hcp Al in P63/mmc, started as hcp; SevenNet-l3i5 (machine-learned potential); G_H 17.27 GPa; E_VRH 48.07 GPa; E − E_fcc 4.80 meV per atom; vs measured: Al (Fm-3m): shear modulus 26.1 GPa, Young's modulus 70 GPa (bulk)
Al3PAs2 in Imm2, -0.5% uniaxial strain along [010]; PBE+D3; volume per atom 22 Å³/atom
PtGa2 in Fm-3m, on the lattice of PtSn2; GGA-PBEsol; avg. NN distance r_NN 2.796 Å; ⟨d⟩ from the Ga site to its 4 NNs 2.796 Å
NbHf3O8 in P2/m, +1% uniaxial strain along [010]; r²SCAN; volume per atom 12 Å³/atom
ordered Sn0.5Si2.5Ge2C in Cm, +2.4% uniaxial strain along [100]; GFN1-xTB (tight binding); volume per atom 19 Å³/atom
kappa-phase Hf9W4S, +1% biaxial strain in the (0001) plane; GGA-PBEsol; cell parameter a 8.670 Å; c lattice constant 8.420 Å; ρ 14.38 g cm⁻³; avg. NN distance r_NN 2.711 Å; minimum first-shell coordination distance d_min of Hf 2.646 Å; largest Hf–ligand distance in the first coordination shell 3.240 Å
Sn3SiGe4 in R3, +2% biaxial strain in the (0001) plane; GFN1-xTB (tight binding); energy relative to the unstrained structure 3.499 meV per atom; average in-plane stress (tensile positive) 1.145 GPa
iridium(IV) selenide in P-3m1, +1.2% biaxial strain in the (0001) plane; rev-vdW-DF2; DOS at the Fermi level 0.662 states/eV per atom; average electron speed at the Fermi level 3.964 10⁵ m/s; energy relative to the unstrained structure 3.530 meV per atom; average in-plane stress (tensile positive) 2.305 GPa
ordered W0.5Mo0.5Si2 in Cmme, -2% biaxial strain in the (010) plane; optB88-vdW; volume per atom 13 Å³/atom
NbWMoS6 in Cm; optB88-vdW; volume per atom 19 Å³/atom
zinc blende mercury(II) selenide in F-43m, +1.5% biaxial strain in the (001) plane, other dimensions held; GGA-PBEsol (remark: without LO-TO splitting); highest phonon wavenumber at q = 0 (without LO–TO splitting) 117 cm⁻¹; vs measured: unstrained HgSe (F-43m): highest zone-centre phonon 133 cm⁻¹ (90 K, Raman scattering)
ordered Mg0.5Zn0.5SiN2 in Pc, +1.2% uniaxial strain along [010]; GGA-PBEsol; electron effective mass m* 0.34 m0